DFT results

crystal  symmetry  system  theory  remark  result  experiment
Cu3Ni2  I4/mmm  -  SevenNet-l3i5 (machine-learned potential)  -  formation energy 0.01 eV/atom  -
HfZr5Si2O16  I-4m2  -  LAK  doubtful: it includes the strain energy of another functional's geometry  energy of mixing from Zr3SiO8 and Hf3SiO8 in the P-43m structure 0.491 meV/atom  -
CaLa2RuO6  R-3  Fe substituting for Ru, 1 in 4  PBE  -  net spin moment of the cell 7.998 μB; largest spin moment on one atom 1.610 μB  -
1T-SnS2  -  2D sheet, 1 layer  LDA  -  hole mass (harmonic mean over directions) 0.422 m_e  -
SnPdTh  F-43m  (110) surface plane, 9.5 Å film  HSE06  -  theoretical band gap 0.45 eV  -
V2Cl  C222  -  PBE  -  density of states within about 0.2 eV of the Fermi level 1.050 states/eV per atom; mean Fermi velocity 2.261 10⁵ m/s  -
Al3AsSb2  P3m1  neutral Sb-on-As antisite (site 2 of 2), 48-atom cell, from the pure elements  r2SCAN  doubtful: it includes the strain energy of another functional's geometry  formation energy 0.44 eV  -
GaAlAsSb  P3m1  Si substituting for Ga, 1 in 9  PBEsol  doubtful: it includes the strain energy of another functional's geometry  substitution energy 1.16 eV  -
ordered InP0.75As0.25  Amm2  neutral vacancy on the As sublattice (V_As), 32-atom cell, from the pure elements  PBE  doubtful: it includes the strain energy of another functional's geometry  formation energy 2.02 eV  -
NbTiZr4Hf2O16  Imm2  -  WC  doubtful: it includes the strain energy of another functional's geometry  formation energy -3.39 eV/atom  -
α-CdSO4  -  (100) surface plane, 6.5 Å film  HSE06@PBE  -  ionization potential 8.95 eV  -
MoTiSe2Te2  P-6m2  neutral vacancy on the Ti sublattice (V_Ti), 24-atom cell  LDA  -  density of states within about 0.4 eV of the Fermi level 0.372 states/eV per atom  -
C4Si  R-3m  -  non-SCC DFTB+LJ (tight binding)  -  theoretical band gap 4.17 eV  -
ordered Hf0.5Zr0.5O2  P2_1/m  (010) surface plane, 5.4 Å film  PBEsol  -  mean distance to the nearest neighbour 2.049 Å; distance between the film's outermost nuclei 4.601 Å; shortest distance between two atoms 1.959 Å  -
CdBa  Pm-3m  -  PBE  -  theoretical band gap 0.00 eV  -
NbTiO4  Cmmm  -  LDA  doubtful  density of states within about 0.4 eV of the Fermi level 0.471 states/eV per atom  -
GeSiO4  Cmmm  (010) surface, 9.2 Å film  PBE  -  electron affinity 5.41 eV  -
CaSb2  P2_1/m  (010) surface plane, 4.3 Å film  r2SCAN  -  surface energy 0.52 J/m2  -
ZnGeN2  R3m  (11-20) surface, 6.4 Å film  BLYP  -  electron affinity 4.58 eV  -
B2 AlCo  Pm-3m  (110) surface plane, 12.1 Å film  LDA  -  density of states within about 0.2 eV of the Fermi level 0.558 states/eV per atom  -
HfZrSe2Te2  P3m1  neutral H interstitial, 24-atom cell  TPSS  -  density of states within about 0.4 eV of the Fermi level 0.261 states/eV per atom  -
ε-GaSe  -  2D sheet, 1 layer  HSE06@PBE  -  theoretical band gap 2.85 eV  GaSe (single tetralayer (Se-Ga-Ga-Se), P-6m2): optical gap = 3.3 eV (monolayer, cathodoluminescence)
MnMgGe  -  (001)-cut slab, about 13 Å thick  LDA  -  magnetic moment 0.60 μB/atom  -
Al3Ga2InAs2P4  Cm  -  LDA  doubtful: it includes the strain energy of another functional's geometry  energy of mixing from InGa2Al3As6 and InGa2Al3P6 in the Cm structure 1.427 meV/atom  -